Calculated properties

formula & space group & case & theory & remark & result & observed \\
\hline
Mg2PtLi & P63/mmc & on the lattice of Mg2PtPb & LDA & - & theoretical band gap 0.00 eV & - \\
C & - & free-standing 2D crystal, +0.8% biaxial strain in its plane & WC & without LO-TO splitting & top optical phonon 1542 cm-1 & - \\
BaMn2P2 & I4/mmm & - & SCAN & - & density of states within about 0.2 eV of the Fermi level 0.526 states/eV per atom; spin polarisation near the Fermi level -19.85 %; largest spin moment on one atom 1.889 μB & BaMn2P2 (ThCr2Si2-type tetragonal, I4/mmm): ordered moment 4.2 μB (powder, for Mn, neutron diffraction) \\
TiZn2 & I4/mmm, no. 139 & - & PBEsol & - & density 6.858 g/cm³; mean distance to the nearest neighbour 2.664 Å; lattice constant a 2.796 Å; lattice constant c 11.06 Å; shortest distance from Zn to another atom 2.625 Å & - \\
YScInN3 & P-3m1 & P-3m1 order with 33% unlike pairs & PET-OMAD-S (machine-learned potential) & - & volume 12.6 Å³/atom & - \\
KAuS & Cmcm, no. 63 & -1.6% uniaxial strain along [001] & AM05 & - & hole mass (harmonic mean over directions) 0.876 m_e & - \\
ordered CdTe0.75Se0.25 & R3m, no. 160 & - & HSE06 & - & theoretical band gap 0.00 eV & - \\
AlSb & - & -1.2% biaxial strain in the (111) plane & PBE & - & theoretical band gap 1.18 eV & unstrained AlSb (F-43m): band gap 1.58 eV (indirect) \\
Nb4ZrCN4 & R3m, no. 160 & at 7.5 GPa & PBE & - & density of states within about 0.2 eV of the Fermi level 0.452 states/eV per atom & - \\
LuYNi4Si4 & C2/m, no. 12 & - & r2SCAN & - & density of states within about 0.2 eV of the Fermi level 0.570 states/eV per atom & - \\
Fe2Pt3Ni3 & C2/m, no. 12 & +1% biaxial strain in the (001) plane & PBE & - & volume 13.3 Å³/atom & - \\
rhombohedral Bi & R-3m & - & PBE & - & volume 36.7 Å³/atom & volume 35.38 Å³/atom (diffraction) \\
ordered Mg0.5Cd0.5S & R-3m, no. 166 & -0.75% biaxial strain in the (0001) plane & PBE0@PBE & - & theoretical smallest direct gap 3.255 eV & - \\
Hg2PBr & R3m, no. 160 & +3% biaxial strain in the (0001) plane & TPSS & - & density of states within about 0.2 eV of the Fermi level 0.095 states/eV per atom & - \\
Pb3HfSn2S9 & Cmmm, no. 65 & - & r2SCAN & - & lattice constant a 6.970 Å; lattice constant b 22.10 Å; lattice constant c 4.903 Å; density 5.832 g/cm³; mean distance to the nearest neighbour 2.580 Å & - \\
Ga6PAs5 & P3m1 & +2.4% biaxial strain in the (10-10) plane, other dimensions held & PBEsol & - & energy relative to the unstrained cell 12.74 meV/atom; mean in-plane stress, positive in tension 3.795 GPa & - \\
Sr2HfTiO6 & P4/mmm & - & PBE & - & volume 13.3 Å³/atom & - \\
In3PAsBi & Imm2, no. 44 & - & PBEsol & - & energy of formation -0.06 eV/atom & - \\
PtFeNi6 & Fm-3m, no. 225 & +1.5% biaxial strain in the (001) plane, other dimensions held & EAM (force field) & - & energy relative to the unstrained cell 6.138 meV/atom; mean in-plane stress, positive in tension 5.685 GPa & - \\
Bi2GaAlO6 & P-6m2 & - & PBEsol & - & energy of formation -1.77 eV/atom & - \\
Hf2CSi & Pmmn, no. 59 & at 3 GPa & PET-OMat-S (machine-learned potential) & - & volume 15.5 Å³/atom & - \\
rock-salt SrSe & - & +3% biaxial strain in the (001) plane & GLLB-SC & doubtful & mean electron mass 0.43 m_e & - \\
Mn2Fe3Pd7 & Fmmm, no. 69 & - & PET-OMat-S (machine-learned potential) & not the ground state & bulk modulus 135 GPa & - \\
Cu3Pd3Sb2 & I-4m2, no. 119 & - & MACE-MPA-0 (machine-learned potential) & - & lowest optical phonon at the zone centre (negative if imaginary) 64.79 cm⁻¹ & - \\
PbHg3Zn2S6 & P3m1 & - & PBE & doubtful: the gap is so narrow that the bands may be inverted & hole mass (harmonic mean over directions) 0.277 m_e & - \\
Ti4CN3 & Cmmm, no. 65 & - & PBE & - & longest distance from C to its first shell of neighbours 2.125 Å & - \\
LuAgZnP2 & P3m1, no. 156 & - & GW (G0W0 from PBE) & doubtful & theoretical smallest direct gap 1.103 eV & - \\
YAlO3 & R32, no. 155 & - & PBEsol & - & energy of formation -3.24 eV/atom & YAlO3 (perovskite, Pnma): formation enthalpy -1813.4 kJ/mol (298 K) \\
PdRuCo8 & P2/m, no. 10 & - & r2SCAN & - & density of states within about 0.2 eV of the Fermi level 0.794 states/eV per atom; spin polarisation near the Fermi level -54.07 %; largest spin moment on one atom 2.034 μB & - \\
B1 GeC & - & - & LDA & - & density of states within about 0.2 eV of the Fermi level 0.423 states/eV per atom; mean Fermi velocity 6.923 10⁵ m/s & - \\
ordered In0.5Al0.5P0.5Sb0.5 & P-4m2, no. 115 & -1% uniaxial strain along [100] & SevenNet-l3i5 (machine-learned potential) & - & lowest optical phonon at the zone centre (negative if imaginary) 50.80 cm⁻¹ & - \\
ordered Hf0.75Ti0.25N & I4/mmm, no. 139 & -1.2% biaxial strain in the (001) plane & PET-MAD-S 1.6 (machine-learned potential) & - & volume 11.0 Å³/atom & - \\